Computed values

Calculations on AgZr₃ (#221) (-1.5% biaxial strain in (001), no Poisson relaxation) with MACE-MPA-0 (machine-learned potential) (remark: without LO-TO splitting) yield a maximum zone-center phonon frequency (no LO-TO splitting) of 191 cm⁻¹.
Calculations on ordered In₀.₅Ga₀.₅P (#156) with PBE+D3(BJ) (remark: without LO-TO splitting) yield a maximum zone-center phonon frequency (no LO-TO splitting) of 358 cm⁻¹. Measurements on In0.5Ga0.5P (alloy, F-43m) find a highest zone-centre phonon of 372 cm⁻¹ (infrared transmission).
Calculations on a 2D slab of GaSbSe₂Te (biaxially strained in plane by +4.5%) with DFT-PBEsol (remark: without LO-TO splitting) yield a maximum zone-center phonon frequency (no LO-TO splitting) of 197 cm⁻¹.
With DFT (LDA), we obtain for PbTiTe3 (Amm2) (remark: without LO-TO splitting) a maximum zone-center phonon frequency (no LO-TO splitting) of 233 cm⁻¹.